{"formula": "rhombohedral lithium phosphide", "sg": "R-3m", "xc": "LAK", "volume [Å³ per atom]": 13.8, "experiment": "Li3P (P63/mmc): volume = 14.63 Å³/atom (167 K, diffraction)"}
{"formula": "vacancy-ordered double perovskite Cs2ZrBr6", "sg": "Fm-3m", "xc": "r2SCAN+rVV10", "density [g/cm³]": 4.43, "energy above competing phases [meV/atom]": -99, "cohesive energy [eV/atom]": 3.75}